Within LDA, CaGa2P2O7 (space group R32) (remark: doubtful) is found to have an effective mass of electrons of 2.41 m0.

Within PET-OMAD-S (machine-learned potential), BaSrPb4Te6 (space group C2/m) (under uniaxial strain of -3.6% in the [010] direction) is found to have a V/N of 35.1 Å³ per atom.

Experimentally, unstrained CdS (F-43m) has a volume of 24.81 Å³/atom (diffraction). Within Stillinger-Weber (force field), zinc-blende CdS (space group F-43m) (-2% uniaxial strain along [110]) is found to have a V/N of 24.5 Å³ per atom.

Within r²SCAN, LaY3Pd4O10 (space group Pm) is found to have an a-axis lattice constant of 6.476 Å, a b of 5.511 Å, a unit-cell parameter c of 6.485 Å, a density of 7.112 g/cc, a mean NN distance of 2.094 Å and a cell angle beta (conventional cell) of 90.14 deg.

Within PBEsol+SOC, Ca2HfZrP4 (space group P2/m) is found to have a N(E) within ~0.2 eV of EF of 0.149 states/eV per atom.

Mo2Rh (space group Fd-3m) was studied in PBEsol, where its formation energy equals 0.23 eV atom⁻¹.

Sn2STe3 (space group P-3m1) (on the lattice of Mo2STe3) was studied in r²SCAN+rVV10, where its calculated Eg equals 0.00 eV.

Mg3CdTe3S (space group R3m) was studied in PBEsol, where its average ε∞ equals 5.997, its long-wavelength refractive index n∞ averaged over polarisation directions equals 2.449 and its ne − no equals -0.051.